Computed values

Q: What does GGA-PBE give for body-centered cubic Mo?
A: The V/N is 16 A^3/atom.
Experiment gives it a volume of 15.59 Å³/atom (diffraction).